Simulation summary

GaInV4 (space group C2/m, no. 12) by GGA-PBEsol -> lowest q = 0 optical phonon frequency ν_opt (minus sign if imaginary) 122.1 1/cm
HfSiW (space group Pnma, no. 62) by r²SCAN -> mass density 13.16 g/cc, ⟨dNN⟩ 2.579 Å, lattice constant a 6.912 Å, b-axis lattice constant 3.495 Å, lattice parameter c 8.155 Å, average nearest-neighbor distance at the 12-coordinate W site 2.875 Å
W3Ta2C5 (space group P-6m2), on the lattice of W3Mo2C5 by r²SCAN -> ρ(300 K) 26.9 uOhm cm
InN6Sc5 (space group P2/m, no. 10) by GGA-PBEsol -> transverse sound velocity vt of the polycrystalline aggregate 5.318 km/s, θD from the mean sound velocity 778.3 K
Se2SnTa (space group P-6m2, no. 187) by LDA (remark: doubtful: it includes the strain energy of another functional's geometry) -> formation energy per atom -0.66 eV atom⁻¹
B2 CoGa (space group Pm-3m), at 6 GPa by HSE06 -> near-Fermi-level density of states (DOS, window half-width ≈ 0.2 eV) 0.263 states/eV per atom, average vF 6.206 10⁵ m/s
Cu2HgSeSnTe3 (space group Cm, no. 8) by HSE06 -> formation energy per atom -0.30 eV atom⁻¹
HfPt2Zn (space group P4/mmm, no. 123) by PET-MAD-S 1.6 (machine-learned potential) -> lowest q = 0 optical phonon frequency ν_opt (minus sign if imaginary) 48.90 1/cm
TlK4CuO2S (space group P4/mmm) by GGA-PBEsol (remark: doubtful) -> directionally averaged hole effective mass (harmonic mean) 3.883 m_e
Sn2OBr2 (space group C2/m) by vdW-DF (remark: doubtful: it relaxed to a cell whose proportions differ from the given one's by over 8%) -> CBM effective mass 0.75 m_e
Hf5Mo (space group Cmmm, no. 65) by HISS (remark: without LO-TO splitting) -> highest optical phonon frequency at Γ 216 1/cm
gallium(III) nitride (space group P4_2/mnm, no. 136) by PET-OMat-S (machine-learned potential) -> formation energy per atom -0.47 eV atom⁻¹; vs observed: GaN (P63mc): formation enthalpy = -130 kJ/mol, or -0.67 eV per atom (a quantity whose measured values have been debated)
Ag3La4Pt2Zn3 (space group Fmm2, no. 42) by r2SCAN+D3(BJ)-ATM -> near-Fermi-level density of states (DOS, window half-width ≈ 0.4 eV) 0.656 states/eV per atom
Hg4SSeTe3Zn (space group Cm, no. 8) by optPBE-vdW -> formation energy per atom -0.18 eV atom⁻¹
Cs2GaScO4 (space group P2/m) by HSE06 -> transverse sound velocity vt of the polycrystalline aggregate 2.752 km/s, θD from the mean sound velocity 369.0 K
Mg6SeS5 (space group P-62m) by GGA-PBEsol -> directionally averaged hole effective mass (harmonic mean) 0.540 m_e, Hill shear modulus 43.67 GPa, E_Hill 109.6 GPa, maximum zone-centre vibrational frequency of the computational cell 403.8 1/cm, formation energy referenced to the P63/mmc phases of MgSe and MgS 6.580 meV atom⁻¹, Poisson's ratio (Hill) 0.255
CuGe2Sb3 (space group Imm2) by HSE06 -> near-Fermi-level density of states (DOS, window half-width ≈ 0.2 eV) 0.085 states/eV per atom
Co4Hf3V (space group Im-3m, no. 229) by r²SCAN -> magnetic moment 0.65 Bohr magnetons per atom
NaAgFeBr4 (space group P2/m) by r²SCAN -> volume 27.6 Å³ per atom
InLiNbTe4Tl (space group I222, no. 23) by PBE0 -> calculated smallest direct gap 2.369 eV
NaCaP (space group F-43m) by MS0 -> CBM effective mass 0.66 m_e
bismuth(III) sulfide (space group C2/m, no. 12) by r2SCAN+rVV10 -> average nearest-neighbor distance at the 6-coordinate Bi site 2.850 Å
C4HfTi2W (space group Pmmm, no. 47) by GGA-PBEsol -> formation energy per atom -0.74 eV atom⁻¹
CaNi2Si (space group R-3m, no. 166) by MS1 -> calculated VBM–CBM gap 0.00 eV